Simulation summary

1. Cd1 In1 Li1 S2 (space group R3m): r²SCAN (remark: without LO-TO splitting) highest Γ-point phonon frequency 302 cm⁻¹
2. CaMgGeO4 (space group Pnma): r2SCAN+rVV10 (remark: without LO-TO splitting) highest Γ-point phonon frequency 783 cm⁻¹
3. Ge1 Mg2 O4 (space group Pnma): HSE06 (remark: without LO-TO splitting) highest Γ-point phonon frequency 811 cm⁻¹; vs observed: Ge1 Mg2 O4 (Fd-3m): highest zone-centre phonon 777 cm⁻¹ (powder, Raman)
4. Au1 Cl4 Ga1 (space group Cmcm): r2SCAN+rVV10 (remark: without LO-TO splitting) highest Γ-point phonon frequency 408 cm⁻¹
5. La2 O9 Ti3 (space group P-3c1): r²SCAN (remark: without LO-TO splitting) highest Γ-point phonon frequency 861 cm⁻¹
6. LiBeF3 (space group Fmmm): r2SCAN+rVV10 (remark: without LO-TO splitting) highest Γ-point phonon frequency 991 cm⁻¹
7. Br1 Cs1 O3 (space group R3m): HSE06 (remark: without LO-TO splitting) highest Γ-point phonon frequency 847 cm⁻¹
8. B1 Br4 Na1 (space group I4_1/a): r2SCAN+rVV10 (remark: without LO-TO splitting) highest Γ-point phonon frequency 608 cm⁻¹